Calculated properties

Crystal & Symmetry & Theory & Remark & net magnetic moment μ [Bohr magnetons per atom] & experimental value \\
\hline
LaThOF5 & P-6m2 & r2SCAN & - & 0.00 & - \\
BiCu2F7 & C2/c & r2SCAN & - & 0.00 & - \\
LuRuB2 & Pnma & r2SCAN & - & 0.00 & - \\
CoNi14In7 & Amm2 & PBEsol & the magnetic order is undecided & 0.00 & - \\
CeCo4Ga & P-6m2 & r2SCAN & - & 0.76 & CeCo4Ga (alloy, P6/mmm): saturation moment per atom = 0.3667 μB (4 K, magnetisation to 9 T) \\
NaHg4As3 & R-3m & r2SCAN & - & 0.00 & - \\
NbVSi & I4/mmm & r2SCAN & - & 0.00 & - \\
Cs2RbLiSn4 & Cmcm & r2SCAN & - & 0.00 & - \\
MnOF3 & P4_2/mnm & r2SCAN+rVV10 & the magnetic order is undecided & 0.40 & - \\
PbBrF (lead bromofluoride) & Pnma & HSEsol & - & 0.00 & - \\
LaFeO3 (lanthanum orthoferrite) & I4/mcm & r2SCAN+U & - & 0.00 & LaFeO3 (orthorhombic perovskite, Pnma): saturation moment per atom = 0.0088 μB (single crystal, in a saturating field, weak ferromagnetic moment of canted antiferromagnet, bulk) \\
NaNbS2 & P6_3/mmc & HSEsol & - & 0.00 & - \\
RbAg2F6 & Aea2 & r2SCAN & - & 0.00 & - \\
Er4Y3Ir2Po2 & Imm2 & r2SCAN & 4f moments left out & 0.00 & - \\
CsRhHgAs & P4/nmm & r2SCAN & - & 0.00 & - \\
FeNb2S4 & Cc & r2SCAN+rVV10 & - & 0.00 & - \\
BaMg2F6 & P4/mmm & r2SCAN & - & 0.00 & - \\
Li3IrO4 & Cmmm & r2SCAN & - & 0.00 & - \\
MgV3O4 & Pmmm & r2SCAN+U & - & 0.00 & - \\
LuBi(BO3)2 & P-1 & PBEsol & - & 0.00 & - \\
ScZn3P3 & P6_3/mmc & HSE06 & - & 0.00 & - \\
K2BiAuO4 & C2/m & r2SCAN & - & 0.00 & - \\
CaBeF4 (calcium fluoroberyllate) & Cmcm & r2SCAN & - & 0.00 & - \\
LuPaIr2 & P2_1/c & r2SCAN & - & 0.00 & - \\